We ran r²SCAN on NbTi$_{3}$C$_{4}$ (Cmmm) and found that its enthalpy of formation is -0.92 eV atom⁻¹. When Si$_{2}$O$_{3}$Cl$_{2}$ (C2) is calculated with a search for surface states (r²SCAN+rVV10) (remark: a learned potential puts a cut that couldn't be used 0.22 J/m² lower), the theoretical part of the energy gap E$_{g}$ taken up by surface states is 3.53 eV, the theoretical energy by which filled surface states extend into the bandgap is 3.01 eV and the theoretical band gap narrowing due to unoccupied surface states is 0.52 eV. We ran r²SCAN on the (310) facet of Pd$_{4}$Ni (I4/m) and found that its electron work function is 4.92 eV. We ran rev-vdW-DF2 on 2H-VSe$_{2}$ (remark: the magnetic order is undecided) and found that its magnetic moment per atom is 0.29 μB per atom. We ran r²SCAN on the (201) facet of HfRhAl$_{6}$Ag$_{8}$F$_{32}$ (P-1) and found that its E$_{vac}$ − E$_{VBM}$ is 5.78 eV. When Cs5B2C4 (C2221) is calculated with r²SCAN+rVV10, the magnetic moment per atom is 0.00 μB per atom. We ran r²SCAN on TaSi2 (I4/mmm) and found that its volume is 14.5 Å³/atom. When TaSi2 (P6422) is measured, the volume is 14.47 Å³/atom (diffraction). We ran r²SCAN+rVV10 on LiNaCsSb (P2$_{1}$/m) and found that its magnetic moment per atom is 0.00 μB per atom.